- monoclinic Ni3Al4 (No. 12): MEAM (force field) (remark: doubtful: it relaxed to a cell whose proportions differ from the given one's by over 8%; without LO-TO splitting) highest-frequency Γ mode without LO–TO splitting 417 cm⁻¹
- trigonal HfZr2N3(10-10) slab (No. 164), 5.5 Å film: r2SCAN+rVV10 work function 3.8 eV
- MnP, (001) film, about 9 Å thick: PBEsol total magnetic moment per atom 0.9 μ_B/atom
- trigonal Ga2AlN3 (No. 156), neutral Ga vacancy (site 1 of 4), 48-atom cell: PBEsol max. atomic spin moment ms 0.465 μ_B
- tetragonal CaZrPt6 (No. 123), substitutional Ta impurity at the Zr site, 1 in 4: WC (remark: doubtful) density of states within about 0.4 eV of the Fermi energy 0.591 states/eV per atom
- orthorhombic PtNiGe2(100) slab (No. 31), 5.5 Å film: PBE mean NN distance 2.395 angstrom, slab thickness between the outermost nuclei 3.598 angstrom, shortest interatomic contact 2.327 angstrom
- monoclinic Mn2Fe2Co(100) slab (No. 12), 17.2 Å film: RPBE (remark: doubtful: it includes the strain energy of another functional's geometry) surface energy σ 2.5 J/m^2
- Y2C2IBr (Cm), sheet, 1 layer: PBE+D3(BJ) density of states within about 0.2 eV of the Fermi energy 0.281 states/eV per atom
- CsCl-type MnRh: PW91 total magnetic moment per atom 2.0 μ_B/atom
- orthorhombic TiO2(001) slab (No. 62), 18.0 Å film: PBEsol mean NN distance 1.830 angstrom, slab thickness between the outermost nuclei 16.77 angstrom, shortest interatomic contact 1.770 angstrom
- monoclinic MoCrSi2 (No. 4): PBEsol lattice parameter along the a axis 4.707 angstrom, lattice parameter b 4.735 angstrom, c-axis length 4.711 angstrom, ρ 6.456 g/cm³, mean NN distance 2.377 angstrom, angle between the a and c axes of the conventional cell 90.70 deg
- TaW3Se8 (P-6m2): PBE+D3(BJ) compression modulus 57 GPa
- hexagonal NbWS4 (No. 187), neutral Nb antisite on the W site, 24-atom cell, from the pure elements: PET-OMAD-S (machine-learned potential) (remark: doubtful: it includes the strain energy of another functional's geometry) formation enthalpy -1.0 eV
- cubic GeTe(100) slab (No. 225), 12.0 Å film: r2SCAN (remark: doubtful: the cells may differ in a second way, such as a distortion that only some of them made, so their differences needn't come from the stated change) calculated band-gap energy 0.4 eV [experiment: bulk GeTe (amorphous): optical gap 0.7 eV (298 K, Tauc extrapolation, optical absorption)]
- GaAl3N4 (R-3m): HSE06@PBE calculated maximum bandgap in the neighbourhood of the Fermi energy 4.189 eV, calculated gap between the highest occupied and lowest unoccupied levels 4.189 eV [experiment: Al0.75Ga0.25N (alloy, wurtzite, P63mc): band gap 5.25 eV (film, 300 K, deep-UV photoluminescence)]
- beta-PtI2(010) slab, 12.8 Å film: HSE06@PBE calculated band-gap energy 1.0 eV
- AlAs(110) slab, 4.1 Å film: PBEsol+D3 calculated direct band gap 2.162 eV [experiment: bulk AlAs (F-43m): smallest direct gap 3.0 eV (298 K)]
- orthorhombic W3Ag (No. 65): PET-MAD-S 1.6 (machine-learned potential) V/N 16 Å^3/atom
- YTi2S4I (P4/mmm), (101) surface, 4.1 Å film: PBEsol work function 4.6 eV
- orthorhombic CoNiF4(010) slab (No. 65), 10.0 Å film: PBE work function 5.9 eV
- cubic Cu3Ni (No. 221): PBEsol ρ 9.385 g/cm³, mean NN distance 2.498 angstrom, average distance d_avg from Cu to the 12 nearest atoms 2.498 angstrom, average distance d_avg from Ni to the 12 nearest atoms 2.498 angstrom
- FeNiB2 (Amm2), Al substituting for Ni, 1 in 6: PBEsol (remark: doubtful: it includes the strain energy of another functional's geometry) energy of substitution 1.1 eV
- PtCu3 (C2/m), (010) surface, 4.1 Å film: PBEsol work function 4.8 eV
- monoclinic Ga5P3As2 (No. 8), neutral As vacancy (site 2 of 2), 30-atom cell: HSE06 (remark: doubtful: the step to a band edge, which was taken from another method's bands, may not hold here) calculated gap between the highest occupied and lowest unoccupied levels 0.000 eV
- 4H-Ge(0001) slab, 13.1 Å film, hydrogen-capped: HSEsol ionisation energy 4.7 eV
- Ir, Pd at a substitutional site, 1 in 27: LDA (VWN) density of states within about 0.4 eV of the Fermi energy 0.976 states/eV per atom
- Y2PtZn (P4/mmm), neutral O interstitial, 32-atom cell, from the pure elements: r2SCAN (remark: doubtful: it includes the strain energy of another functional's geometry) formation enthalpy -4.5 eV
- LaPdCu4 (R3m), In substituting for Pd, 1 in 4: PBEsol energy of substitution 1.2 eV
- InGa3P4 (Cm), (010) surface, 5.9 Å film: PBEsol CBM depth below vacuum 5.0 eV
- monoclinic NiCu5(110) slab (No. 12), 9.8 Å film: LDA density of states within about 0.2 eV of the Fermi energy 0.379 states/eV per atom
- monoclinic Sc4FeCo3Rh4 (No. 10): PET-OMat-S (machine-learned potential) Hill shear modulus 53.29 GPa, modulus of elasticity (Hill average) 140.8 GPa, highest Γ-point phonon frequency of the simulation cell 307.7 cm⁻¹, mixing energy relative to ScFeRh and ScCoRh in the Imma structure -4.851 meV/atom, Poisson's ratio (Voigt–Reuss–Hill average) 0.321, polycrystalline longitudinal elastic wave velocity vl 5.198 km s⁻¹
- orthorhombic Sc6AlInN8 (No. 25): PET-OMAD-S (machine-learned potential) V/N 11 Å^3/atom